| formula | space group | case | method | result | experiment |
|---|---|---|---|---|---|
| PbSiCl6 | P312 | - | PBE+D3(BJ) | a-axis lattice constant 6.781 Å; cell parameter along the c axis 5.946 Å; volumetric mass density 3.142 g cm⁻³; ⟨dNN⟩ 2.317 Å; average distance from Si to its 6 nearest neighbors 2.236 Å | - |
| Sc2PCl3 | P4/mmm | Se substituting for P, 1 in 4 | PBE | a-axis lattice constant 5.257 Å; cell parameter along the c axis 5.001 Å; average nearest-neighbor distance at the 4-coordinate dopant site 2.741 Å; relative change in mean atomic volume 1.075 % | - |
| ordered RuGe0.25Si0.75 | R3 | manganese substituting for ruthenium (next to 1 Ge, 6 Ru and 6 Si), substitution level 1/16 | PBE | a-axis lattice constant 6.705 Å; cell parameter along the c axis 8.326 Å; average nearest-neighbor distance at the 13-coordinate dopant site 2.696 Å; relative change in mean atomic volume -0.695 % | - |
| Cr3S4-type tricobalt tetraselenide | - | - | PBEsol | a-axis lattice constant 11.54 Å; b-axis length 3.518 Å; cell parameter along the c axis 6.050 Å; volumetric mass density 7.640 g cm⁻³; ⟨dNN⟩ 2.344 Å; lattice parameter β (conventional cell) 119.3 degrees | a = 12.1, b = 3.57, c = 6.18 Å (powder, diffraction, on the paper's own axes); Co3Se4 (bornhardtite, Fd-3m): density = 6.17 g/cm³ |
| NiSi3P4 | I-42m | cobalt substituting for nickel, substitution level 1/4 | PBEsol | a-axis lattice constant 5.149 Å; cell parameter along the c axis 10.39 Å; average nearest-neighbor distance at the 4-coordinate dopant site 2.110 Å; relative change in mean atomic volume -0.151 % | - |
| ordered In0.75Ga0.25Se0.75S0.25 | P3m1 | - | PBE+D3(BJ) | a-axis lattice constant 3.920 Å; cell parameter along the c axis 16.26 Å | - |
| Co3Ni2Si10 (cobalt nickel silicide) | C2/m | aluminum substituting for cobalt (site 2 of 2), substitution level 1/6 | PBE | a-axis lattice constant 6.652 Å; b-axis length 19.29 Å; cell parameter along the c axis 3.859 Å; average nearest-neighbor distance at the 8-coordinate dopant site 2.507 Å; relative change in mean atomic volume 3.768 % | - |
| Mg2Cl3Br | P3m1 | - | PBE+D3(BJ) | a-axis lattice constant 3.669 Å; cell parameter along the c axis 11.89 Å | - |
| Mg-Ag-Au compound Mg4Ag3Au | Im-3m | copper substituting for magnesium, substitution level 1/16 | r²SCAN | a-axis lattice constant 6.553 Å; average nearest-neighbor distance at the 8-coordinate dopant site 2.763 Å; relative change in mean atomic volume -1.340 % | - |
| IrCoAl2 | P4/mmm | - | PBEsol | a-axis lattice constant 2.921 Å; cell parameter along the c axis 5.796 Å | - |
| In3Ga4P5As2 | Cm | selenium substituting for arsenic (next to 3 Ga and 1 In), substitution level 1/4 | r²SCAN | a-axis lattice constant 17.57 Å; b-axis length 4.084 Å; cell parameter along the c axis 9.853 Å; average nearest-neighbor distance at the 4-coordinate dopant site 2.606 Å; relative change in mean atomic volume 1.049 % | - |
| fluorite-type Al2Cu | Fm-3m | germanium substituting for aluminum, doped with 12.5% germanium | r²SCAN | a-axis lattice constant 5.733 Å; average nearest-neighbor distance at the 4-coordinate dopant site 2.488 Å; relative change in mean atomic volume 0.009 % | - |